Calculated properties

| Formula | Space group | Case | Method | Remark | Result | lab value |
|---|---|---|---|---|---|---|
| intermetallic HfPtCuZn | F-43m, No. 216 | on the lattice of TaPtCuZn | r2SCAN meta-GGA | - | average nearest-neighbour interatomic distance 2.670 Å; mean distance d_avg of the 8 nearest atoms from the Hf site 2.670 Å | - |
| Cu3Au-type Mn3Ge | - | +1% biaxial strain in the (001) plane | DFT (PBEsol) | - | mean atomic volume 11.6 Å^3/atom | - |
| Pb3MgS2Se2 | Pmm2, No. 25 | - | vdW-DF2 | - | formation energy per atom -0.83 eV atom⁻¹ | - |
| MgHg4S5 | I-4m2 | - | r2SCAN meta-GGA | - | effective mass of electrons 0.06 mₑ | - |
| intermetallic TiAuAl | P-62m, No. 189 | - | DFT (PBEsol) | - | formation energy per atom -0.48 eV atom⁻¹ | - |
| CV2 | P-3m1, No. 164 | -2.4% uniaxial strain along [11-20] | r2SCAN meta-GGA | - | mean transverse strain ε_trans 0.591 % | - |
| Pb4SnS5 | R-3m | on the lattice of Pb4SnSe5 | HSE06 hybrid DFT | - | calculated band gap 0.98 eV | unstrained Pb0.8Sn0.2S (alloy, Pnma): band gap = 1.22 eV (295 K, diffuse reflectance) |
| Y2PBi | P4/nmm, No. 129 | - | rMS-RPBEl | - | N(E) within ~0.2 eV of EF 0.194 states/eV per atom | - |
| intermetallic TiTa2Nb3 | P4/mmm, No. 123 | - | PET-OMAD-S (machine-learned potential) | - | B0 144 GPa | - |
| NiAs-type TiSe | - | -1% biaxial strain in the (11-20) plane | r2SCAN meta-GGA | - | out-of-plane strain normal to (11-20) 1.089 % | - |
| MoSnO4 (molybdenum tin oxide) | P213, No. 198 | - | HSE06 hybrid DFT | - | lattice constant a 7.565 Å; D_calc 4.274 g/cc; average nearest-neighbour interatomic distance 1.816 Å; avg. distance from Sn to its 3 NNs 2.160 Å | a = 7.263 Å (powder XRD) |
| VP2 (vanadium phosphide) | C2/m, No. 12 | +0.8% uniaxial strain along [001] | DFT (PBEsol) | without LO-TO splitting | ω_max(Γ) 458 cm-1 | - |
| HfPtPdAg | I-4m2 | - | PET-OMAD-S (machine-learned potential) | - | C44 100.4 GPa; ν_VRH 0.318; longitudinal sound speed in the polycrystalline material 4.341 km s⁻¹; speed of sound (shear waves, polycrystal) 2.243 km s⁻¹; Debye temperature from elastic constants 295.6 K | - |
| NaLiGeF6 | P312, No. 149 | - | PET-MAD-S 1.6 (machine-learned potential) | - | mean atomic volume 11.8 Å^3/atom | - |
| TlLi2AsO4 | I-42m, No. 121 | - | SevenNet-0 (machine-learned potential) | - | lowest optical phonon frequency at Γ (imaginary shown as negative) 59.76 cm-1 | - |
| Ba3Fe2PbO9 (barium iron lead oxide) | P-3m1, No. 164 | - | r2SCAN meta-GGA | not the ground state | mean atomic volume 13.3 Å^3/atom | - |
| LaTiBiO6 (lanthanum titanium bismuth oxide) | P312, No. 149 | - | HSE06 hybrid DFT | - | mean atomic volume 14.2 Å^3/atom | - |
| Cu4AlGaS6 | Cm | +1.2% biaxial strain in the (001) plane | DFT (PBEsol) | - | calculated band gap 0.00 eV | - |
| La2Ga3C (lanthanum gallium carbide) | Imm2, No. 44 | - | MS0 | - | N(E) within ~0.2 eV of EF 0.446 states/eV per atom | - |
| AlB4N4P | R3m, No. 160 | - | DFT-LDA | - | calculated band gap 0.00 eV | - |
| intermetallic Sr2Cu2Al | Immm, No. 71 | - | r2SCAN meta-GGA | - | N(E) within ~0.2 eV of EF 0.584 states/eV per atom; unscreened plasma energy averaged over polarisation directions 4.145 eV; ⟨ρλ⟩ (orientational average) 16.77 10⁻¹⁶ Ω m² | - |
| Pd2CaPSi | I4mm, No. 107 | on the lattice of CaPd2PAs | rev-vdW-DF2 | - | N(E) within ~0.2 eV of EF 0.465 states/eV per atom | - |
| GaAl2N3 | Imm2 | +2% biaxial strain in the (001) plane | WC | - | calculated band gap 3.09 eV | GaAl2N3 (alloy, P63mc): band gap = 4.87 eV (film, optical transmittance and reflectance) |
| AlGa3As2Sb2 | Pmm2, No. 25 | +1.6% biaxial strain in the (100) plane | DFT (PBEsol) | - | lowest optical phonon frequency at Γ (imaginary shown as negative) 49.62 cm-1 | - |